Calculations on PbHOBr (P6$_{3}$mc, No. 186) with HSE06 yield a calculated minimum direct band gap of 3.996 eV. With HSE12s, we obtain for intermetallic CsNa$_{2}$Bi (Pmmn, No. 59) (uniaxially strained by -0.5% along [010]) a calculated minimum direct band gap of 0.465 eV. With evGW0@r²SCAN, we obtain for Sb$_{2}$O$_{3}$ (P2$_{1}$/c, No. 14) a calculated minimum direct band gap of 3.708 eV. Experimentally, Sb2O3 (orthorhombic, Pccn) has an optical gap of 3.3 eV. Calculations on AlNbO4 (I-4m2) with DD-r²SCANH yield a calculated minimum direct band gap of 3.996 eV. With HSE06, we obtain for KAg$_{2}$PO$_{4}$ (I$\bar{4}$2m, No. 121) a calculated minimum direct band gap of 3.531 eV and a hole effective mass (harmonic mean over directions) of 1.164 m_e. Calculations on aluminum bismuth oxide (AlBiO$_{3}$) (C2/m, No. 12) (biaxially strained by +2% in the (001) plane, cell otherwise fixed) with DD-r²SCANH yield a calculated minimum direct band gap of 5.257 eV. With r²SCAN+D3(BJ), we obtain for HfSeH$_{2}$ (R$\bar{3}$m, No. 166) ((0001) plane strained biaxially by -2%) a calculated minimum direct band gap of 1.168 eV. Calculations on Al$_{4}$BNAs$_{4}$ (R3m, No. 160) with B3PW91 yield a calculated minimum direct band gap of 0.866 eV. Calculations on Zn$_{2}$STe (P3m1, No. 156) (uniaxially strained by +3% along [0001]) with WC (remark: doubtful: the gap is so narrow that the bands may be crossed or inverted) yield a calculated minimum direct band gap of 0.046 eV. With r²SCAN+D3(BJ), we obtain for LiBrF2 (P63/mmc) a calculated minimum direct band gap of 1.068 eV. With HISS+SOC, we obtain for GeSi$_{6}$C$_{7}$ (R3m, No. 160) a calculated minimum direct band gap of 4.699 eV. With DD-RSH-CAM+SOC, we obtain for lead cadmium selenide (PbCd$_{4}$Se$_{5}$) (Imm2, No. 44) (under +3.6% shear between [100] and [010]) a calculated minimum direct band gap of 2.400 eV. With HSE06+D3(BJ), we obtain for HfSSe (P3m1) (+2% biaxial strain in the (0001) plane, other dimensions held) a calculated minimum direct band gap of 1.908 eV, an E$_{strain}$ of 9.309 meV per atom and an avg. in-plane stress (+ = tension) of 3.163 GPa. With PBEsol, we obtain for HfSi$_{2}$GeO$_{8}$ (Cmm2, No. 35) (under 4.5 GPa pressure) a calculated minimum direct band gap of 2.732 eV. Calculations on glaserite-type K$_{3}$LuV$_{2}$O$_{8}$ with DD-r²SCANH yield a calculated minimum direct band gap of 6.725 eV. With MS-PBEl, we obtain for gallium aluminum oxide (GaAlO$_{3}$) (R3m, No. 160) a calculated minimum direct band gap of 2.223 eV. Experiment gives GaAlO3 (alloy, R-3c) a band gap of 6.45 eV (film, XPS energy-loss onset).